When ScSnIO6 [P312] is calculated with DFT-LDA (remark: doubtful: it includes the strain energy of another functional's geometry), the energy of formation is -1.66 eV/atom.

When RbCdCl3 [P63/mmc] is calculated with rev-vdW-DF2 (remark: doubtful: it includes the strain energy of another functional's geometry), the energy of formation is -1.60 eV/atom. In the lab, RbCdCl3 (Pnma) shows a formation enthalpy of -856.3 kJ/mol (by solution calorimetry).

When BaInAl [I4/mmm] is calculated with vdW-DF3-opt2, the energy of formation is -0.28 eV/atom.

When TaFeNiAl [F-43m] is calculated with RPA@PBEsol (remark: doubtful: it includes the strain energy of another functional's geometry), the energy of formation is -0.33 eV/atom.